Calculated properties

Compound, Symmetry, Case, Theory, Remark, Calculated least direct gap [eV], measured
RbBa2P5O15, Pc, at the r2SCAN geometry, CAM-B3LYP, -, 10.31, -
kieserite-type FeSO4·H2O, -, -, vdW-DF-cx, -, 0.38, -
CaTa4O11, P6322, -, revPBE, -, 3.66, band gap = 4.5 eV (optical transmission)
α-ferric oxide, R-3c, -, PBE0, -, 4.21, "smallest direct gap = 2.58 eV (corundum, photoelectrochemical spectral response)"
cadmium chloride (CdCl2), R-3m, geometry from r2SCAN plus rVV10 nonlocal correlation, PBE0, -, 5.85, "band gap = 6.4 eV (single crystal, near-normal-incidence reflectance)"
KZn4(BO3)3, P2/c, at the r2SCAN geometry, an optimally tuned hybrid with spin-orbit coupling, -, 6.64, -
tin thiohypodiphosphate (Sn2P2S6), Pc, at the r2SCAN geometry, DD-RSH-CAM with spin-orbit coupling, -, 3.19, -
tetragonal BaC2, I4/mmm, -, PBE0, -, 4.20, -
BaSn2S5, Pccn, -, hybrid DFT (HSE06), -, 2.71, -
rhombohedral antimony telluride, -, geometry from r2SCAN plus rVV10 nonlocal correlation, LC-ωPBE, -, 3.56, -
tetragonal calcium tungstate, -, at the r2SCAN geometry, QSGW with the vertex, -, 7.42, -
CuMnO2, C2/m, -, vdW-DF2, -, 1.03, -
CsTmCdTe3, Cmcm, on the r2SCAN+rVV10 structure, G0W0@HSE06, 4f levels left out, 3.01, band gap = 2.01 eV (orthorhombic)
TlAsSe2, P21/c, geometry from r2SCAN plus rVV10 nonlocal correlation, r2SCANh, -, 1.57, -
K2ZnSn2Se6, P4/ncc, on the r2SCAN+rVV10 structure, HLE17, -, 1.85, -
Ba2ZnSi2O7, C2/c, -, DFT (r2SCAN), -, 4.91, -
B1 strontium telluride, -, geometry from r2SCAN plus rVV10 nonlocal correlation, QSGW with the vertex, -, 4.14, smallest direct gap = 3.6 eV (optical spectroscopy)
Na2CdSnS4, C2, -, B3LYP, -, 3.19, -
Th3N4, R-3m, -, hybrid DFT (HSE06), -, 2.84, -
Ba2V2Te2O11, P21/m, at the r2SCAN geometry, LC-ωPBE, -, 9.92, -
Nd4InSbS9, P43212, at the r2SCAN geometry, HISS, 4f levels left out, 3.54, -
K3SmAs2S8, C2/c, geometry from r2SCAN plus rVV10 nonlocal correlation, HISS, 4f levels left out, 3.38, band gap = 2.2 eV (UV/vis/NIR spectroscopy)
EuIn2As2, P63/mmc, -, r2SCANh, -, 0.14, "EuIn2As2 (P63/mmc): band gap = 0.1 eV (doped, infrared interband onset)"
AgVO2(IO3)2, Pccn, at the r2SCAN geometry, HSE06 with spin-orbit coupling, -, 2.67, -